DFT results

barium hafnium tungsten sulfide (BaHf2W2S6) [P4/mmm] was studied in rSCAN, where its average DOS within approximately ±0.4 eV of the Fermi level equals 0.247 states/eV per atom.
scheelite-type PWO [I4_1/a] (at 6 GPa) was studied in DFT-r2SCAN, where its average volume per atom equals 14 Å^3/atom. Measurements on PbWO4 (I41/a) at ambient pressure find a volume of 15.04 Å³/atom (290 K, diffraction).
platinum palladium nickel silicide (Pt2PdNiSi4) [Pm] ((001)-plane biaxial strain: -1.5%) was studied in DFT-r2SCAN, where its calculated band gap equals 0.0 eV.
Within DFT-PBE, gallium aluminum nitride (GaAlN2) [P3m1] (under biaxial strain of +2% in the (0001) plane, other dimensions fixed) is found to have a calculated band gap of 2.6 eV.
Cu2ZnZrS4 [I-42m] (-2.25% uniaxial strain along [001]) was studied in PET-OMat-S (machine-learned potential), where its average volume per atom equals 20 Å^3/atom.
Ba3Hf2SnO9 [P4/mmm] was studied in DFT-r2SCAN (remark: doubtful: it includes the strain energy of another functional's geometry), where its E_form equals -3.4 eV/atom.
A sheet of TaMoSe4 (-1.5% uniaxial strain in its plane, at right angles to a shortest lattice vector) was studied in PET-MAD-S 1.6 (machine-learned potential) (remark: without LO-TO splitting), where its highest Γ-point phonon frequency equals 319 cm^-1.
Within DFT-PBEsol, SnSi2O6 [C2] (-2.25% biaxial strain in the (001) plane, other dimensions held) is found to have a ⟨dNN⟩ of 1.661 Å, a distance from silicon to the closest atom in its first coordination shell of 1.622 Å and a first-shell Si bond distance (max.) of 1.639 Å.